Simulation summary

Measurements on unstrained PbS (phase not stated) find a band gap of 0.41 eV (bulk value).
Q: What does HSE06 give for PbS (Amm2) (+1.5% biaxial strain in the (001) plane, other dimensions held)?
A: The theoretical band gap is 0.88 eV.

Q: What does HSE12s give for CoAl2SO8 (Cmmm)?
A: The magnetic moment per atom is 0.08 μ_B/atom.

Task: estimate the GW (G0W0@r2SCAN) result for Ge3Si3N8 (R3) (under biaxial strain of -1.5% in the (0001) plane).
Answer: theoretical band gap 5.19 eV

When unstrained SiO2 (C2221) is measured, the volume is 15.08 Å³/atom (diffraction).
Q: What does MS-B86bl give for orthorhombic tridymite (SiO2) (C2221) (-1% uniaxial strain along [100])?
A: The atomic volume is 15.8 Å³ per atom.